Computed values

When CdHgS2 (R3m) (at 3 GPa) is calculated with DFT-PBEsol, the volume per atom is 24 Å³/atom. When VPt₂ (I4/mmm) is calculated with HISS+SOC, the volume per atom is 14 Å³/atom. Measurements on VPt2 (Immm) find a volume of 14.39 Å³/atom (diffraction). When AuGaS₂ (P4₂/m) is calculated with MACE-MPA-0 (machine-learned potential), the volume per atom is 31 Å³/atom. We ran DFT-r2SCAN on RbScSbH (P3m1) and found that its volume per atom is 31 Å³/atom. We ran DFT-r2SCAN on hexagonal-diamond Ge (P63/mmc) (-1.5% uniaxial strain along [1-100]) and found that its volume per atom is 23 Å³/atom. When unstrained Ge (Fd-3m) is measured, the volume is 22.63 Å³/atom (298 K, diffraction). We ran r2SCAN-L on LaAuGa₆ (P4/mmm) (+1% isotropic strain within the (100) plane) and found that its volume per atom is 20 Å³/atom. When Sc₂PN (R3̄m) is calculated with N12, the volume per atom is 14 Å³/atom. When InAlPAs (Pmm2) is calculated with DFT-HSE06, the volume per atom is 24 Å³/atom. We ran DFT-PBEsol on Sb₂GeO₅ (Cmc2₁) and found that its volume per atom is 14 Å³/atom. We ran DFT (LDA) on Hf₂CO (I4₁/amd) and found that its volume per atom is 12 Å³/atom. When indium(III) antimonide-I (-2% strain applied along the [110] axis) is calculated with LAK, the volume per atom is 37 Å³/atom. As measured, unstrained InSb (F-43m) has a volume of 33.85 Å³/atom (diffraction). When AgCuCdSiTe₄ (I4̄) (+1% isotropic strain within the (110) plane) is calculated with SevenNet-l3i5 (machine-learned potential), the volume per atom is 31 Å³/atom. We ran SevenNet-l3i5 (machine-learned potential) on Ba₄PbO₅ (I4) and found that its volume per atom is 21 Å³/atom. When zinc-blende beryllium telluride (-2.25% strain applied along the [110] axis) is calculated with PET-OMat-S (machine-learned potential), the volume per atom is 22 Å³/atom. We ran DFT (LDA) on NbRuCu₄ (F4̄3m) and found that its volume per atom is 12 Å³/atom. We ran DFT-PBEsol on AgInSeTe (I212121) and found that its volume per atom is 30 Å³/atom. When half-Heusler ScRhTe (+2.25% isotropic strain within the (001) plane) is calculated with DFT-HSE06, the volume per atom is 21 Å³/atom. When MgZrN₂ (Pnma) is calculated with DFT-PBEsol, the volume per atom is 13 Å³/atom. We ran DFT-r2SCAN on W₂MoGeC₄ (P3m1) (-0.5% isotropic strain within the (112̄0) plane) and found that its volume per atom is 13 Å³/atom. We ran HSEsol on Hf₂C (R3̄m) and found that its volume per atom is 16 Å³/atom. We ran PET-OMAD-S (machine-learned potential) on CdHg₃Se₂STe (Cm) and found that its volume per atom is 29 Å³/atom. When Mg4HgSTe4 (R3m) is calculated with PET-OMAD-S (machine-learned potential), the volume per atom is 31 Å³/atom. When Be₃Mg₃S₅Te (P3m1) is calculated with SCAN+rVV10, the volume per atom is 20 Å³/atom. When InAu₂Sb (Pm) (-1.5% strain applied along the [010] axis) is calculated with r2SCAN+SOC, the volume per atom is 22 Å³/atom. We ran PBEsol+D3(BJ) on BaMgAl₃ (I4̄m2) and found that its volume per atom is 24 Å³/atom. We ran LAK on rutile iridium dioxide (+1.5% strain applied along the [001] axis) and found that its volume per atom is 11 Å³/atom. Measurements on unstrained IrO2 (P42/mnm) find a volume of 10.68 Å³/atom (diffraction). When Zn₅HgO₆ (C2/m) is calculated with r2SCAN+D3(BJ)-ATM, the volume per atom is 10 Å³/atom. When chalcopyrite MgSiAs2 (I-42d) (+1.6% biaxial strain in the (100) plane) is calculated with PET-OMAD-S+D3(BJ) (machine-learned potential), the volume per atom is 23 Å³/atom. We ran DFT-PBEsol on Au₇Co (Fm3̄m) (remark: not the ground state) and found that its volume per atom is 16 Å³/atom. We ran PET-OMAD-S+D3(BJ) (machine-learned potential) on cuprite (dicopper oxide) (+3% isotropic strain within the (110) plane) and found that its volume per atom is 12 Å³/atom. When unstrained Cu2O (Pn-3m) is measured, the volume is 12.96 Å³/atom (diffraction). When Hf3IrAl3Si2 (P-62m) is calculated with optB88-vdW, the volume per atom is 17 Å³/atom. When AgGaPH (P3m1) is calculated with DFT-r2SCAN, the volume per atom is 16 Å³/atom.